When CuO (P42/m) is calculated with r²SCAN+U, at 300 K with vibrations, the vibrationally corrected r²SCAN+U equilibrium volume at 300 K is 10.15 Å³/atom. Experimentally, CuO (C2/c) has a volume of 10.13 Å³/atom (diffraction).